According to BEEF-vdW, Pt7Mn3 [C2/m] (spins ferromagnetic) (remark: doubtful: it includes the strain energy of another functional's geometry) has a formation energy of -0.35 eV/atom.
At the r²SCAN level, TiIr7 [Fm-3m] shows a formation energy of -0.40 eV/atom.
At the MACE-MPA-0 (machine-learned potential) level, AlVCu [I4mm] shows a formation energy of -0.12 eV/atom.
At the AM05 level, GaIn2Sc2N5 [R3m] (remark: doubtful: it includes the strain energy of another functional's geometry) shows a formation energy of -0.67 eV/atom.
At the PET-OMAD-S (machine-learned potential) level, Zr6PdSn [P3] shows a formation energy of -0.38 eV/atom.
At the GGA-PBEsol level, PdPt6Au2In3 [P3m1] shows a formation energy of -0.20 eV/atom.
At the revTPSS level, Cu3Pt [Pmm2] (remark: doubtful: it includes the strain energy of another functional's geometry) shows a formation energy of -0.08 eV/atom. In the lab, Cu3Pt (Pm-3m) shows a formation enthalpy of -43.19 kJ/mol (powder, direct synthesis calorimetry).
According to r²SCAN-L, CrMnP2 [P63/mmc] (remark: doubtful) has a formation energy of -0.46 eV/atom.